First-principles data

We ran HSE06 on TeO3 (Cmcm) and found that its calculated E_g^dir is 2.76 eV and its calculated fundamental gap including spin–orbit effects is 2.76 eV. Experimentally, TeO3 (R-3c) has an optical gap of 3.1 eV (at an unstated temperature, by diffuse reflectance).